Si5As6O25 in P-1 by DD-r2SCANH with spin-orbit coupling → calculated electronic band gap 6.99 eV
Mg3Mn2C5N10 in C2/m by HSE06 hybrid DFT → calculated electronic band gap 3.80 eV
Sr7Si21N32 in Pm by HSE06 hybrid DFT → calculated electronic band gap 3.16 eV
InLiO2 in Pnma by DD-r2SCANH with spin-orbit coupling → calculated electronic band gap 4.98 eV; vs lab value: InLiO2 (tetragonal, I41/amd): band gap = 4.0 eV (powder, UV-vis diffuse reflectance)
Ga5Al3F22 in P1 by HSE06 hybrid DFT → calculated electronic band gap 5.95 eV
Sn3Mg2O8 in P4_332 by HSE06 hybrid DFT → calculated electronic band gap 4.29 eV
Cu4NiZr3 in P4/mmm by r2SCAN meta-GGA → calculated electronic band gap 0.00 eV
W2ScTlO8 in P-3m1 by HSE06 hybrid DFT → calculated electronic band gap 5.21 eV
h-BN-type ZnO in P6_3/mmc by HSEsol → calculated electronic band gap 2.68 eV; vs lab value: ZnO (P63mc): band gap = 3.2 eV (bulk)
Na2HfNbSi2O8(PO4) in Cc by HSE06 hybrid DFT → calculated electronic band gap 4.58 eV
ZrSbPS2 in R3m by r2SCAN+rVV10 → calculated electronic band gap 0.00 eV
SrNaSb in P-62m by HSE06 hybrid DFT → calculated electronic band gap 1.58 eV
NiO2 in Pnma by r2SCAN+rVV10 → calculated electronic band gap 0.77 eV
Zn3BN3 in P6_3/mmc by DD-r2SCANH with spin-orbit coupling → calculated electronic band gap 1.85 eV
Ca2AsI in R-3m by HSE06 hybrid DFT → calculated electronic band gap 2.18 eV
Au2CdO4 in I4_1/a by HSE06 hybrid DFT → calculated electronic band gap 2.97 eV
CuGd15Si8O40 in P1 by HSE06 hybrid DFT → calculated electronic band gap 2.18 eV
AlFeN2 in I-42d by HSE06 hybrid DFT → calculated electronic band gap 3.23 eV
Cs10Si4Te3 in R3m by G0W0 with spin-orbit coupling → calculated electronic band gap 2.35 eV
InCdBaLiSe4 in I-4 by DD-RSH-CAM with spin-orbit coupling → calculated electronic band gap 2.77 eV
IrBiSe in Pbca by HSE06 hybrid DFT → calculated electronic band gap 1.16 eV
CaZnN2H4F2 in Cmcm by HSE06 hybrid DFT → calculated electronic band gap 5.04 eV
Ga8SbAs7 in R3m by HSE06 hybrid DFT → calculated electronic band gap 0.40 eV
SbAsTe3 in C2/m by HSE06 hybrid DFT → calculated electronic band gap 0.49 eV
SrLaAlO4 in Cmcm by DD-r2SCANH with spin-orbit coupling → calculated electronic band gap 5.64 eV
RuMg2Cl6 in C2/m by HSE06 hybrid DFT → calculated electronic band gap 3.67 eV
RuTiBiO6 in P312 by r2SCAN meta-GGA → calculated electronic band gap 0.80 eV
Ni8OSe15 in P1 by r2SCAN meta-GGA → calculated electronic band gap 0.27 eV
InScY2N4 in P2/c by HSE06 hybrid DFT → calculated electronic band gap 2.14 eV
BiCa16Si7O31F in P1 by PBE0 → calculated electronic band gap 5.49 eV
Si3N4 in C2/m by HSE06 hybrid DFT → calculated electronic band gap 5.17 eV; vs lab value: Si3N4 (amorphous): band gap = 5.0 eV (approximate value)
Na4Zr2Si3O12 in R-3c by HSE06 hybrid DFT → calculated electronic band gap 6.10 eV